DFT results

At the HSE06 level, the chromium aluminum germanide Cr₆AlGe (Pm3̄) shows a density of states within about 0.2 eV of the Fermi level of 0.533 states/eV per atom, a shear modulus (Hill average) of 142.3 GPa, a Young's modulus (Hill average) of 360.3 GPa, an elastic constant C11 of 495.2 GPa, an elastic constant C12 of 137.0 GPa and an elastic constant C44 of 122.0 GPa.

At the HSE12s+SOC level, intermetallic ZrZnGa₂ (P4/mmm) (at a pressure of 1.5 GPa) shows a density of states within about 0.2 eV of the Fermi level of 0.222 states/eV per atom and a mean Fermi velocity of 9.579 10⁵ m/s.

At the PBEsol level, PdNO2F6 (Cmmm) (at 1.5 GPa) shows a density of states within about 0.2 eV of the Fermi level of 0.637 states/eV per atom, a spin polarisation near the Fermi level of -53.58 % and a largest spin moment on one atom of 0.331 μB.

According to r2SCAN, ZrReS₂Te₂ (P3m1) has a density of states within about 0.2 eV of the Fermi level of 0.505 states/eV per atom.

At the PBEsol level, the copper indium antimonide Cu₂In₂Sb (P3̄m1) shows a density of states within about 0.2 eV of the Fermi level of 0.413 states/eV per atom.

When CoFe0.5Al0.5 (Pm-3m) is measured, the ordered moment is 2.68 μB (film, 10 nm, for Fe, 300 K, XMCD sum rules). According to PBEsol, intermetallic Co₂FeAl (Fm3̄m) has a density of states within about 0.2 eV of the Fermi level of 0.280 states/eV per atom, a mean Fermi velocity of 6.003 10⁵ m/s, a spin polarisation near the Fermi level of 54.75 % and a largest spin moment on one atom of 2.729 μB.

At the HSE12 level, intermetallic NbCu (P4/mmm) shows a density of states within about 0.2 eV of the Fermi level of 0.672 states/eV per atom and a mean Fermi velocity of 5.709 10⁵ m/s.

At the r2SCAN+SOC level, the vanadium hafnium tantalum carbide VHfTaC₃ (Imm2) shows a density of states within about 0.2 eV of the Fermi level of 0.380 states/eV per atom.

At the r2SCAN level, intermetallic Ti₂Ru₃Al (P4/mmm) ((001) plane strained biaxially by +3.6%) shows a density of states within about 0.2 eV of the Fermi level of 0.458 states/eV per atom, an energy relative to the unstrained cell of 48.96 meV/atom and a mean in-plane stress, positive in tension of 14.83 GPa.

According to rVV10, the hafnium zirconium titanium selenide HfZrTiSe₆ (P3m1) has a density of states within about 0.2 eV of the Fermi level of 0.161 states/eV per atom, a shear modulus (Hill average) of 22.92 GPa, a Young's modulus (Hill average) of 56.79 GPa, an elastic constant C11 of 106.5 GPa, an elastic constant C12 of 24.19 GPa and an elastic constant C13 of 13.06 GPa.

According to r2SCAN+SOC, the niobium tantalum vanadium carbide Nb₂TaVC₂ (Cm) has a density of states within about 0.2 eV of the Fermi level of 0.315 states/eV per atom.

According to r2SCAN, intermetallic ScHf₄Ti (Amm2) (ε_biax = +2.4% in the (100) plane, all other strains zero) has a density of states within about 0.2 eV of the Fermi level of 0.724 states/eV per atom, an energy relative to the unstrained cell of 17.75 meV/atom and a mean in-plane stress, positive in tension of 5.206 GPa.

At the r2SCAN+rVV10 level, intermetallic YNi₂In₄ (I4/mmm) shows a density of states within about 0.2 eV of the Fermi level of 0.579 states/eV per atom.

At the PBEsol level, Ta3V2CN4 (P3m1) shows a density of states within about 0.2 eV of the Fermi level of 0.354 states/eV per atom, a shear modulus (Hill average) of 231.4 GPa, a Young's modulus (Hill average) of 565.6 GPa, an elastic constant C11 of 621.4 GPa, an elastic constant C12 of 200.7 GPa and an elastic constant C13 of 142.8 GPa.

At the r2SCAN+D3(BJ) level, ordered GaSbS₁.₅Te₁.₅ (R3̄m) shows a density of states within about 0.2 eV of the Fermi level of 0.187 states/eV per atom.

According to HSEsol, intermetallic TiPt₄Al₃ (I4/mmm) has a density of states within about 0.2 eV of the Fermi level of 0.347 states/eV per atom.

According to PBEsol, the hafnium arsenide HfAs (R3m) has a density of states within about 0.2 eV of the Fermi level of 0.210 states/eV per atom, a Drude plasma energy (mean over directions) of 1.741 eV, a Drude plasma energy (in the basal plane) of 1.830 eV, a Drude plasma energy (along c) of 1.548 eV, a resistivity times mean free path, ρλ (mean over directions) of 60.77 10⁻¹⁶ Ω m² and a resistivity times mean free path, ρλ (in the basal plane) of 54.11 10⁻¹⁶ Ω m².

According to LDA (VWN), Ti3Zn2Si (P4/mmm) has a density of states within about 0.2 eV of the Fermi level of 0.930 states/eV per atom.

At the LDA level, intermetallic Zr₂Co₂FeNi (C2/m) (at the lattice parameters of Zr₂Co₂NiPd) shows a density of states within about 0.2 eV of the Fermi level of 1.065 states/eV per atom, a spin polarisation near the Fermi level of -25.24 % and a largest spin moment on one atom of 1.675 μB.

According to PBEsol, SrMgPdGe2 (I-4m2) has a density of states within about 0.2 eV of the Fermi level of 0.336 states/eV per atom, a shear modulus (Hill average) of 43.02 GPa, a Young's modulus (Hill average) of 107.8 GPa, an elastic constant C11 of 121.2 GPa, an elastic constant C12 of 36.81 GPa and an elastic constant C13 of 51.04 GPa.

At the rVV10 level, Ge₃S₄Te₂ (P3̄m1) (at the lattice parameters of Hf₃S₄Te₂) shows a density of states within about 0.2 eV of the Fermi level of 0.672 states/eV per atom.

At the vdW-DF3-opt2 level, intermetallic Sc₂RuNi (P4/mmm) (at a pressure of 5 GPa) shows a density of states within about 0.2 eV of the Fermi level of 0.415 states/eV per atom.

According to HSE06, intermetallic Ti₂Ga (Immm) has a density of states within about 0.2 eV of the Fermi level of 0.389 states/eV per atom and a mean Fermi velocity of 4.011 10⁵ m/s.

At the rVV10 level, the copper rhodium fluoride CuRhF₄ (Cmmm) shows a density of states within about 0.2 eV of the Fermi level of 0.421 states/eV per atom, a spin polarisation near the Fermi level of 1.17 % and a largest spin moment on one atom of 0.144 μB.

According to PBEsol, the hafnium niobium nitride Hf₂NbN₃ (Immm) has a density of states within about 0.2 eV of the Fermi level of 0.308 states/eV per atom.

According to r2SCAN+SOC, intermetallic MgHfRh₄Zn₂ (P4/mmm) has a density of states within about 0.2 eV of the Fermi level of 0.344 states/eV per atom.

According to LDA, GeNb₃C₃Sn (Pmm2) ((001) plane strained biaxially by +1.5%) has a density of states within about 0.2 eV of the Fermi level of 0.512 states/eV per atom.

At the PBEsol level, InAl₂NAs₂ (Cm) (at a pressure of 12 GPa) shows a density of states within about 0.2 eV of the Fermi level of 0.110 states/eV per atom.

At the HSE06+D3(BJ) level, 1T-PtSe2 (P-3m1) (+0.75% shear strain between [11-20] and [0001]) (remark: doubtful: it relaxed to a cell whose proportions differ from the given one's by over 8%) shows a density of states within about 0.2 eV of the Fermi level of 0.178 states/eV per atom, a mean Fermi velocity of 3.904 10⁵ m/s, an energy relative to the unstrained cell of 0.196 meV/atom and a shear stress of 0.466 GPa.

According to TM, ordered Si₀.₅Ge₀.₁₂₅Sn₀.₃₇₅ (R3m) ((0001) plane strained biaxially by -2%) has a density of states within about 0.2 eV of the Fermi level of 0.213 states/eV per atom.

At the r2SCAN level, intermetallic Cr₂Ir (Fd3̄m) shows a density of states within about 0.2 eV of the Fermi level of 0.645 states/eV per atom.

According to r2SCAN, the barium ruthenium antimonide BaRu₂Sb₂ (I4/mmm) has a density of states within about 0.2 eV of the Fermi level of 0.334 states/eV per atom, a Drude plasma energy (mean over directions) of 3.038 eV, a Drude plasma energy (in the basal plane) of 2.865 eV, a Drude plasma energy (along c) of 3.357 eV, a resistivity times mean free path, ρλ (mean over directions) of 28.90 10⁻¹⁶ Ω m² and a resistivity times mean free path, ρλ (in the basal plane) of 30.75 10⁻¹⁶ Ω m².